When Sm2Mg3Hg [R-3m] is calculated with r²SCAN, the volume is 25.1 Å³ per atom. When Tc2YNaO6 [P2_1/m] is calculated with r²SCAN, the volume is 11.4 Å³ per atom. We ran r²SCAN on Tl2CoI4 [P21] and found that its density is 5.68 g/cm³, its energy above competing phases is -23 meV/atom and its cohesive energy is 2.56 eV/atom. We ran r²SCAN on ZnMn3Ba2As4 [C222] and found that its volume is 23.4 Å³ per atom. We ran PBE on LiK2SbS3 [Cc] and found that its density is 2.51 g/cm³, its energy above competing phases is 53 meV/atom and its cohesive energy is 3.13 eV/atom. When Be6Li2K3F17 [R3] is calculated with r2SCAN+rVV10, the density is 2.55 g/cm³, the energy above competing phases is 41 meV/atom and the cohesive energy is 4.97 eV/atom. When Li2NiFe3F12 [P2] is calculated with r2SCAN+U, the largest atomic moment is 4.08 μB, the magnetisation is 0.71 T and the lead of parallel spins over the best other order is -24.3 meV per magnetic atom. When Bi3OF7 [Cm] is calculated with HSE06, the calculated band gap is 4.89 eV. We ran r2SCANh on LiNaO [P4/nmm] and found that its net magnetic moment is 0.00 μB per atom. We ran PBEsol on KAcPoTe [P-6m2] and found that its rise of pressure for each kelvin at fixed volume and 300 K by PBEsol is 1.30 MPa/K. When NiFeO5As [P4_122] is calculated with r2SCAN+U, the formation energy is -1.47 eV per atom. We ran PBE+U on Pb2FeO3Cl [P2/m] and found that its density is 6.91 g/cm³. We ran HSE06 on Mg2SrBr6 [P-31m] and found that its calculated band gap is 5.50 eV. We ran r²SCAN on Cs2Cu3ZrF12 [R-3m] and found that its volume is 16.8 Å³ per atom. In the lab, Cs2Cu3ZrF12 (R-3m) shows a volume of 16.79 Å³/atom (292 K, diffraction). We ran PBEsol against the same structure on NbLi3O4 [P2/c] (compare: structure) and found that its energy in PBEsol above the lower structure in its try's report is 4 meV per atom. When C2S4F2 [P-1] is calculated with r2SCAN+D4, the formation energy is -0.17 eV per atom. We ran PBE on VNaN2 [P4_12_12] and found that its net magnetic moment is 0.00 μB per atom. We ran r²SCAN on AgCa2Si3 [Fmmm] and found that its net magnetic moment is 0.00 μB per atom. When ReGa2Sn [P42/mnm] is calculated with PBE, the calculated band gap is 0.18 eV. When MnGeTeO6 [P42nm] is calculated with r²SCAN, the formation energy is -1.50 eV per atom. When SrIn2As2 [R-3m] is calculated with PBE, the calculated band gap is 0.00 eV. When ordered V3Ga0.5Al0.5 [Pm-3] is calculated with PBE, the volume is 13.8 Å³ per atom. We ran r²SCAN on MgTa2O6 [P42/mnm] and found that its density is 7.81 g/cm³, its energy above competing phases is 6 meV/atom and its cohesive energy is 6.99 eV/atom. We ran PBEsol on FeCr3Ta2 [R-3m] and found that its density is 12.06 g/cm³ and its states at Fermi level is 1.41 per eV per atom.